Calculated properties

compound; space group; system; method; atomic volume [Å^3/atom]; observed
rhombohedral KNbO3; R3m; -; PET-MAD-S 1.6+D3(BJ) (machine-learned potential); 12.9; KNbO3 (P4mm): volume = 12.98 Å³/atom (diffraction)
NSiTi; I4_1md; -; DFT (PBEsol); 11.0; -
Ti2CAs; R-3m; -; MACE-MPA-0 (machine-learned potential); 13.3; -
LuMg; R-3m; -; rev-vdW-DF2; 25.3; LuMg (Pm-3m): volume = 25.89 Å³/atom (diffraction)
CaGa2; R-3m; -; rev-vdW-DF2; 24.6; -
zincblende zinc sulfide; F-43m; -; DFT (PBEsol); 19.2; volume = 20.51 Å³/atom (diffraction)
sodium nitrite; Imm2; -; DFT (PBE); 14.3; volume = 13.83 Å³/atom (diffraction)
Al2C2Hf3W; P3m1; -; DFT (PBE); 15.8; -
zincblende aluminum arsenide; -; under an applied pressure of 4 GPa; DFT (LDA); 21.5; AlAs (F-43m) at ambient pressure: volume = 22.67 Å³/atom (diffraction)
rhombohedral aluminum carbide; R-3m; -; DFT (PBE); 11.7; volume = 11.42 Å³/atom (diffraction)
Ga3P2N; I-4m2; -; DFT (LDA); 16.4; -
NaNCO; R3m; -0.75% biaxial strain in the (0001) plane; DFT (r2SCAN); 13.6; unstrained NaNCO (R3m): volume = 13.93 Å³/atom (diffraction)
F6PdRb2; Fm-3m; -; DFT (r2SCAN); 17.2; volume = 17.48 Å³/atom (diffraction)
fcc platinum; -; under uniaxial strain of -2.4% in the [110] direction; DFT (LDA); 14.6; unstrained Pt (Fm-3m): volume = 15.08 Å³/atom (diffraction)
LuPt4Sb4Y3; P-43m; -; DFT (PBEsol); 23.0; -
Ti3Al; P63/mmc; at 3 GPa; DFT (LDA); 15.2; Ti3Al (P63/mmc) at ambient pressure: volume = 16.72 Å³/atom (300 K, diffraction)